{"formula": "GaAlBAs3", "sg": "P3m1", "case": "-0.8% biaxial strain in the (0001) plane", "xc": "GW (G0W0@PBE)", "theoretical band gap [eV]": 0.81}
{"formula": "Na3NbS4", "sg": "P-43m, No. 215", "xc": "HSE06@PBE", "theoretical band gap [eV]": 4.14}
{"formula": "BaSrZr2O6", "sg": "Cmcm", "case": "+0.8% biaxial strain in the (001) plane", "xc": "HSE06@PBE", "theoretical band gap [eV]": 5.27}
{"formula": "PtSSe", "case": "freestanding sheet, +2.4% in-plane biaxial strain", "xc": "HSE06@PBE", "theoretical band gap [eV]": 2.03}
{"formula": "ordered W0.5Mo0.5SeTe", "sg": "P3m1, No. 156", "case": "under an applied pressure of 3 GPa", "xc": "HSE06", "theoretical band gap [eV]": 0.82}
{"formula": "NaLaZn2Cd2P4", "sg": "Pm, No. 6", "case": "ε_[010] = +3%, uniaxial", "xc": "HSE06@PBE", "theoretical band gap [eV]": 1.11}
{"formula": "half-Heusler LuPdBi", "xc": "SCAN", "theoretical band gap [eV]": 0.00}
{"formula": "Na2CaSnO4", "sg": "C2/m, No. 12", "case": "under biaxial strain of +1.6% in the (010) plane, other dimensions fixed", "xc": "HSE06@PBE", "theoretical band gap [eV]": 3.61}
{"formula": "pyrite-type OsSe2", "case": "(001) plane strained biaxially by -3.6%", "xc": "PBE", "theoretical band gap [eV]": 0.00}
{"formula": "L12 NbZn3", "xc": "r²SCAN", "theoretical band gap [eV]": 0.00}
{"formula": "Li2SrSiO4", "sg": "P3121, No. 152", "xc": "WC", "theoretical band gap [eV]": 4.75}
{"formula": "SnSiO4", "sg": "C2221", "xc": "B3LYP", "theoretical band gap [eV]": 5.07}
{"formula": "InS", "sg": "Pnnm, No. 58", "experiment": "band gap 2.11 eV (orthorhombic, single crystal, 10 K, optical absorption)", "xc": "PBE0", "theoretical band gap [eV]": 2.91}
{"formula": "HfSn3O8", "sg": "P-4m2", "xc": "HSE06+D3(BJ)-ATM", "theoretical band gap [eV]": 2.55}
{"formula": "ordered Sn0.125Si0.875C", "sg": "P3m1, No. 156", "case": "(0001) plane strained biaxially by +0.8%", "xc": "RPBE", "theoretical band gap [eV]": 1.06}
{"formula": "zinc blende ZnS", "sg": "F-43m, No. 216", "experiment": "band gap 3.66 eV (zincblende, 300 K, direct)", "xc": "PBE0", "theoretical band gap [eV]": 4.16}